First-principles data

Experiment gives CdSe (F-43m) a band gap of 1.7 eV (zincblende, 300 K). Calculations on zinc-blende cadmium selenide [#216] with hybrid DFT (HSE06) yield a computed least direct gap of 1.52 eV and a computed band gap with spin-orbit coupling of 1.39 eV.
Measurements on PbF2 (Fm-3m) find a band gap of 5.0 eV (cubic). Calculations on lead(II) fluoride [#225] with hybrid DFT (HSE06) yield a computed least direct gap of 5.86 eV and a computed band gap with spin-orbit coupling of 5.34 eV.
Calculations on Ba2ZnSi2O7 [C2/c] with hybrid DFT (HSE06) yield a computed least direct gap of 6.07 eV and a computed band gap with spin-orbit coupling of 5.92 eV.
With DFT (r2SCAN), we obtain for lithium indium oxide [#129] a computed least direct gap of 1.79 eV.
With hybrid DFT (HSE06), we obtain for titanium vanadium oxide (Ti<sub>2</sub>VO<sub>5</sub>) [#15] a computed least direct gap of 0.98 eV.
Calculations on Cu<sub>2</sub>HgSiSeS<sub>3</sub> [#8] with DFT (r2SCAN) yield a computed least direct gap of 0.59 eV.
As measured, Mg2Si (Fm-3m) has a smallest direct gap of 2.27 eV (antifluorite, E0 transition at k = 0, tentative assignment, electroreflectance). With hybrid DFT (HSE06), we obtain for cubic magnesium silicide a computed least direct gap of 2.54 eV.
With hybrid DFT (HSE06), we obtain for CsK2CoO2 [I4/mmm] a computed least direct gap of 2.61 eV.
With hybrid DFT (HSE06), we obtain for double perovskite lanthanum magnesium titanate a computed least direct gap of 4.94 eV.
With hybrid DFT (HSE06), we obtain for strontium lanthanum scandium oxide (SrLa<sub>2</sub>Sc<sub>2</sub>O<sub>7</sub>) [#136] a computed least direct gap of 5.46 eV, a density of 5.54 g/cm³ and an energy above competing phases of 8 meV/atom.
Calculations on half-Heusler ZrPtSn with hybrid DFT (HSE06) yield a computed least direct gap of 2.17 eV, a density of 10.47 g/cm³ and an energy above competing phases of -270 meV/atom.
Calculations on lead gallium bromide (PbGa<sub>2</sub>Br<sub>4</sub>) [#65] with hybrid DFT (HSE06) yield a computed least direct gap of 1.89 eV.
Calculations on potassium difluorophosphate [#62] with hybrid DFT (HSE06) yield a computed least direct gap of 7.42 eV.
Calculations on RbGd2CuTe4 [Cmcm] with hybrid DFT (HSE06) yield a computed least direct gap of 1.50 eV.
Experiment gives GeSe (orthorhombic layered, Pnma) a smallest direct gap of 1.21 eV (300 K, photoreflectance). With hybrid DFT (HSE06), we obtain for cubic germanium selenide a computed least direct gap of 0.15 eV.
In the lab, Na2SrSiS4 (R3c) shows a band gap of 3.87 eV (powder, 295 K, diffuse reflectance). Calculations on Na<sub>2</sub>SrSiS<sub>4</sub> [#121] with hybrid DFT (HSE06) yield a computed least direct gap of 4.20 eV.
With hybrid DFT (HSE06), we obtain for Cs<sub>3</sub>HSe<sub>2</sub>O<sub>8</sub> [#12] a computed least direct gap of 6.09 eV.
Calculations on cesium lithium zinc oxide (CsLiZnO<sub>2</sub>) [#119] with hybrid DFT (HSE06) yield a computed least direct gap of 4.20 eV and a computed band gap with spin-orbit coupling of 4.14 eV.
Calculations on tellurium hexafluoride [#62] with hybrid DFT (HSE06) yield a computed least direct gap of 7.16 eV.
Calculations on sodium cadmium arsenide (NaCdAs) [#129] with hybrid DFT (HSE06) yield a computed least direct gap of 0.47 eV.
With hybrid DFT (HSE06), we obtain for SrMg<sub>3</sub>GeN<sub>4</sub> [#8] a computed least direct gap of 2.45 eV and a computed band gap with spin-orbit coupling of 2.42 eV.
With hybrid DFT (HSE06), we obtain for strontium silver sulfide (SrAg<sub>2</sub>S<sub>2</sub>) [#164] a computed least direct gap of 1.85 eV.
With hybrid DFT (HSE06), we obtain for zinc aluminum telluride [#82] a computed least direct gap of 2.57 eV.
With hybrid DFT (HSE06), we obtain for Y<sub>2</sub>O<sub>2</sub>(O<sub>2</sub>) [#12] a computed least direct gap of 5.91 eV.
With hybrid DFT (HSE06), we obtain for disulfur dinitride [#14] a computed least direct gap of 3.89 eV.
With hybrid DFT (HSE06), we obtain for NaYS2 [R-3m] a computed least direct gap of 4.18 eV.
Calculations on barium bismuth oxide (Ba<sub>5</sub>Bi<sub>2</sub>O<sub>2</sub>) [#123] with hybrid DFT (HSE06) yield a computed least direct gap of 0.71 eV.
With r2SCAN+U, we obtain for CuZnP<sub>2</sub>O<sub>7</sub> [#5] a computed least direct gap of 2.26 eV.
Measurements on CaCd2P2 (P-3m1) find a band gap of 1.58 eV (powder, photoluminescence). Calculations on calcium cadmium phosphide (CaCd<sub>2</sub>P<sub>2</sub>) [#164] with hybrid DFT (HSE06) yield a computed least direct gap of 1.60 eV and a computed band gap with spin-orbit coupling of 1.58 eV.
With hybrid DFT (HSE06), we obtain for potassium lithium indium fluoride (K<sub>2</sub>LiInF<sub>6</sub>) [#225] a computed least direct gap of 7.87 eV and a computed band gap with spin-orbit coupling of 7.86 eV.
Calculations on AgCuZnGeTe4 [I-4] with hybrid DFT (HSE06) yield a computed least direct gap of 0.35 eV and a computed band gap with spin-orbit coupling of 0.10 eV.
With DFT (r2SCAN), we obtain for BaCa2Ti2H14 [I4/mmm] a computed least direct gap of 2.54 eV.